First-principles data

Within PBEsol+DMFT, the (11-20) surface plane of Ru2CoAg (space group P3m1) (thickness t = 5.4 Å) is found to have a largest lasting moment of a d shell in the paramagnet of 1.202 μB, a largest instantaneous moment of a d shell of 1.744 μB and a mass enhancement of the quasiparticles of 2.290.
Within DFT (r2SCAN), Mg3MnSn2Br18 (space group P-1) is found to have a hole mass (harmonic mean over directions) of 0.731 m_e, a largest spin moment on one atom of 3.343 μB and an energy of mixing from MgSnBr6 and MgMnBr6 in the R-3 structure of 3.899 meV/atom.
Within DFT (PBEsol), the (11-20) surface of Ba2RhNi (space group R3m) (6.4 Å film) is found to have a work function of 2.50 eV.
In3Ga2P2As3 (space group Cm) was studied in MACE-MPA-0 (machine-learned potential), where its energy of formation equals -0.28 eV per atom.
Within hybrid DFT (HSE06), a neutral Sc vacancy in Ba3Sc2TaO9 (space group P-3m1) (30-atom cell, from the pure elements) (remark: doubtful: it includes the strain energy of another functional's geometry) is found to have a defect formation energy of 17.04 eV.
The (100) surface plane of Sr2Ca2Bi2S (space group I4/mmm) (thickness t = 12.9 Å) was studied in DFT (PBEsol), where its work function equals 3.17 eV.
Ca4Cu (space group Pm-3m) was studied in DFT (r2SCAN), where its lattice constant a equals 5.703 Å.
Within SCAN+rVV10, the (001) surface plane of Ca2LaIr (space group Pnma) (thickness t = 9.8 Å) is found to have a work function of 2.79 eV.
Within evGW0@r2SCAN, LaBiO2I2 (space group P4mm) is found to have a median energy of the optical transitions of 6.988 eV.
Neutral palladium on the ruthenium site in Nb2RuPd5 (space group Pbam) (32 atoms per supercell) was studied in DFT (r2SCAN), where its mean outward shift of the defect site's first shell of neighbours equals 0.024 Å and its largest shift of a host atom equals 0.104 Å.
The (100) surface plane of Mg3MnO4 (space group I4/mmm) (thickness t = 6.4 Å) was studied in HSE12 (remark: not the ground state; doubtful: this k-mesh is coarse for a metal), where its electron affinity equals 1.45 eV.
Within optB88-vdW, indium at the palladium position (4-fold site) in La2Pd3IrSn4 (space group C222) (site fraction 1/9) (remark: doubtful: it includes the strain energy of another functional's geometry) is found to have a substitution energy of 1.36 eV.
Ru4Al5Ge (space group Cmmm) was studied in DFT (PBEsol), where its volume equals 13.5 Å³ per atom.
Within DFT (r2SCAN), MgMnBi2S4Br2 (space group C2/m) (remark: not the ground state) is found to have a lattice constant a of 12.73 Å, a lattice constant b of 3.928 Å and a lattice constant c of 9.583 Å.
Within hybrid DFT (HSE06), the (010) surface plane of Cs2BaI4 (space group C2/m) (thickness t = 10.2 Å) is found to have a computed band gap of 4.46 eV.
Within hybrid DFT (HSE06), Na4GaI5 (space group C2/m) is found to have a computed band gap of 3.85 eV.
A neutral palladium vacancy defect (site 3 of 5) in ScVPd14 (space group P4/mmm) (32-atom simulation cell, with respect to the elemental phases) was studied in DFT (r2SCAN), where its defect formation energy equals 1.62 eV.
BiSeI (space group P2_1/m) was studied in PET-OMat-S+D3(BJ) (machine-learned potential), where its energy of formation equals -0.57 eV per atom. As measured, BiSeI (Pnma) has a formation enthalpy of -103 kJ/mol, or -0.355 eV per atom (at 298 K, by electromotive force measurements).
The (101) surface of Ho2SbO2 (space group I4/mmm) (3.6 Å film) was studied in DFT (PBEsol), where its density of states within about 0.2 eV of the Fermi level equals 1.286 states/eV per atom, its spin polarisation near the Fermi level equals -72.67 % and its largest spin moment on one atom equals 3.712 μB.
A neutral B interstitial in Sr2H3B5O11 (space group C2) (42-atom cell, from the pure elements) was studied in DFT (r2SCAN), where its defect formation energy equals 2.11 eV.
Within DFT (PBEsol), copper at the gallium position in zinc blende GaN (site fraction 1/16) is found to have a net spin moment of the cell of 2 μB and a largest spin moment on one atom of 0.647 μB.
Within DFT (r2SCAN), bismuth at the selenium position (4-fold site) in CaY2Se4 (space group Imma) (site fraction 1/32) is found to have a lattice constant a of 8.275 Å, a lattice constant b of 8.334 Å, a lattice constant c of 11.58 Å, a mean distance from the doped site to its 4 nearest neighbours of 3.188 Å and a change in volume per atom of 0.628 %.
Within DFT (r2SCAN), rhodium at the titanium position in ilmenite NiTiO3 (site fraction 1/8) (remark: not the ground state) is found to have a lattice constant a of 5.013 Å, a lattice constant c of 13.75 Å, a mean distance from the doped site to its 6 nearest neighbours of 2.025 Å and a change in volume per atom of -0.276 %.
Cs4MgAs2 (space group R-3m) was studied in hybrid DFT (HSE06), where its volume equals 49.2 Å³ per atom.